First-principles data

Calculations on orthorhombic Ni5Te4 (space group Pmm2) with r2SCAN yield a formation energy from the elements of -0.18 eV atom⁻¹.
Calculations on tetragonal KLa2Sc2Ru2As2O5(105) (space group I4/mmm) with r2SCAN yield a work function of 2.29 eV.
With r2SCAN, we obtain for tetragonal Pa2PbC (space group P4/nmm) a compression modulus of 80 GPa.
With HSE06, we obtain for orthorhombic Zn2TiSnN4 (space group Pmn21) a calculated direct gap Eg^dir of 3.22 eV.
Calculations on Ir2Sb5As (space group C2/m) with r2SCAN yield a V/N of 24.4 A^3/atom.
Calculations on monoclinic MgWO4 (space group C2/m) with r2SCAN yield a compression modulus of 94 GPa. Experiment gives MgWO4 (wolframite, P2/c) a bulk modulus of 160 GPa (powder, high-pressure x-ray diffraction).
Calculations on PdZrS2 (space group P3m1) with r2SCAN+rVV10 yield a shear modulus of 28 GPa and a Young modulus of 77 GPa.
Calculations on orthorhombic SrHfO3 (space group Pnma) with r2SCAN yield a shear modulus of 97 GPa and a Young modulus of 243 GPa. Experimentally, it has a shear modulus of 87.9 GPa (orthorhombic perovskite, ceramic, 298 K, 91% dense, ultrasonic pulse-echo) and a Young's modulus of 220 GPa (orthorhombic perovskite, ceramic, 298 K, 91% dense, ultrasonic pulse-echo).
With r2SCAN+U, with HSE06's ε∞, we obtain for Ba2NiUO6 (space group Fm-3m) a maximum zone-center phonon frequency with LO-TO splitting of 739 cm⁻¹ and a spectral width with ε′ < 0 between 30 and 330 cm⁻¹ of 74 cm⁻¹.
Calculations on hexagonal La4YbSi3O13 (space group P63) (temperature: 300) with HSE06 yield a largest eigenvalue of the HSE06 κl tensor at 300 K of 1.69 W/mK, an isotopically pure mean κL at 300 K (HSE06, BTE) of 1.44 W/mK, a HSE06-BTE ratio of four-phonon to total scattering for heat-conducting modes at T = 300 K of 19.9 %, a phonon mean free path at which the normalized cumulative κL reaches 0.5 (BTE with HSE06, T = 300 K) of 16.7 nm, a HSE06 lattice thermal conductivity in the a direction at 300 K from the phonon BTE of 1.30 W/mK and a lattice contribution to the thermal conductivity along b at 300 K (Boltzmann transport, HSE06 hybrid functional) of 1.30 W/mK.
Calculations on trigonal Sn3SbTe2(01-13) (space group P-3m1) with r2SCAN+rVV10 yield a surface formation energy of 0.42 J/m^2.
Calculations on cubic Be3CoS4 (space group P-43m) with HSE06 yield a calculated direct gap Eg^dir of 3.10 eV.
With r2SCAN, we obtain for orthorhombic YMgSeS (space group Pmmn) (nonmagnetic calculation) a formation energy from the elements of -1.79 eV atom⁻¹.
Calculations on MgBe4S5 (space group P21) with r2SCAN+rVV10 yield a formation energy from the elements of -1.28 eV atom⁻¹.
Calculations on monoclinic Sc3Zr2N5 (space group C2/m) with r2SCAN yield a V/N of 11.6 A^3/atom.
With PBEsol, we obtain for cubic Mg3Ag (space group Pm-3m) a formation energy from the elements of -0.10 eV atom⁻¹.